DFT results

crystal  symmetry  case  method  remark  result  measured
CuCrSnS4  Imma  gap: HSE06, wavelength: 248, period: 100, width: 30, height: 200  r2SCAN with the gap of HSE06, with independent particles  -  optical constant n of the film at a wavelength of 248 nm 2.68; 248 nm k value of the film 1.41  -
cesium zirconate  Cmcm  -  PBE0  -  theoretical band-gap energy 6.17 eV  -
ScTi4N5  Immm  -  r²SCAN  -  density ρ 5.19 g/cm^3; ΔE vs. competing phases 13 meV per atom; cohesive energy (E_coh) 6.64 eV atom⁻¹; total DOS at the Fermi energy 0.37 per eV per atom  -
Ra2PrInTe5  Cmc21  -  r2SCAN+rVV10  -  hole effective mass in the lightest direction 0.30 m_e; largest principal effective mass of holes 1.81 m_e; density of states effective mass of holes mdh 0.87 m_e; VB1–VB2 splitting at the VBM 0.13 eV; minimum VB1–VB2 splitting over states near the VBM 0.02 eV; depth of the highest opposite-spin valence state below the valence band maximum 0.00 eV  -
Ag2ZnSnTe4  I-4  temperature: 300  Boltzmann equation in PBEsol  without scattering by electrons  mean κL at 300 K (BTE, PBEsol) 2.23 W/m-K; PBEsol Boltzmann-transport lattice thermal conductivity κl along the lowest-κ direction at 300 K 2.23 W/m-K; ratio of highest to lowest directional lattice thermal conductivity at 300 K from the Boltzmann transport equation with PBEsol 1.00  -
Rb2Zn3O4(0 1 0) surface  C2/c  -  r²SCAN  -  surface energy γ 0.47 J/m2  -
V2WMo  Fm-3m  -  r²SCAN  -  average volume per atom 14.3 Å³/atom  -
La2SiO5  P21/c  -  MPB, on r2SCAN with the gap of HSE06  -  minimum wavelength for anomalous GVD in a waveguide 578 nm  -
calcium hexafluorosilicate  Fm-3m  -  r²SCAN  -  density ρ 2.49 g/cm^3; ΔE vs. competing phases 5 meV per atom; cohesive energy (E_coh) 5.24 eV atom⁻¹  CaSiF6 (phase not stated): density = 2.662 g/cm³ (290.7 K)
AgZn2GaS4  I-4  -  HSE06  -  theoretical band-gap energy 2.49 eV  -
Nb9O21(AsO4)  I-4  -  r²SCAN  -  high-frequency dielectric constant ε∞ (r2SCAN) 5.06  -
LaAuSb2  P4/nmm  -  r²SCAN  -  heat of formation -0.87 eV atom⁻¹  -
Dy6In2C  Fm-3m  -  Meep, on r2SCAN  -  WGP ER (λ = 365 nm) 21.2 dB; wire grid polarizer transmission (365 nm) 65 %  -
rhombohedral Lu6MoO12  R-3  temperature: 300  derived from AMSET without the carriers' screening of phonons (r2SCAN's bands fitted to HSE06's, with spin-orbit coupling), and from the phonons' Boltzmann equation (r2SCAN)  -  maximum n-type thermoelectric figure of merit at 900 K (κL scaled from 300 K) 0.0264  -
YBiO4  P2/c  -  r²SCAN  -  elastic shear modulus 43 GPa; Young modulus 116 GPa  -
Rb2TeS  Pnma  -  HSE06  -  theoretical direct gap Eg^dir 2.71 eV  -
PrPd4Sb2(1 1 0) surface  P42/mnm  -  r²SCAN  -  surface energy γ 1.05 J/m2  -
LuPt5  Cmmm  -  isotropic Eliashberg theory in r2SCAN  -  Tc obtained from the isotropic Eliashberg equations with the r²SCAN functional 0.7 K  -
BeCdSn2P4  I-4  -  PBEsol, with HSE06's band energies  -  weighted hole mobility μ(m*_DOS/me)^(3/2) 110 cm²/Vs; basal-plane hole mobility (tetragonal, trigonal or hexagonal crystal) 370 cm²/Vs  -
BaSbO2Cl  Cmcm  -  r2SCANh  -  theoretical direct gap Eg^dir 3.98 eV; theoretical electronic band gap Eg with SOC included 3.96 eV; density ρ 5.18 g/cm^3; ΔE vs. competing phases -43 meV per atom  -
wurtz-stannite Ag2CdGeS4  -  -  HSE06  -  theoretical direct gap Eg^dir 1.79 eV  Ag2CdGeS4 (orthorhombic, Pna2_1, Pna21): band gap = 2.32 eV
HfSb2  P4/nmm  -  vdW-DF-cx  -  average volume per atom 23.7 Å³/atom  HfSb2 (Pnnm): volume = 24.00 Å³/atom (diffraction)
ScGa3N4  Cm  -  r²SCAN  -  net spin moment 0.00 μB/atom  -
Ba5Bi2O2  Ima2  -  r2SCAN+rVV10  -  density ρ 5.93 g/cm^3; ΔE vs. competing phases 40 meV per atom; cohesive energy (E_coh) 4.37 eV atom⁻¹  -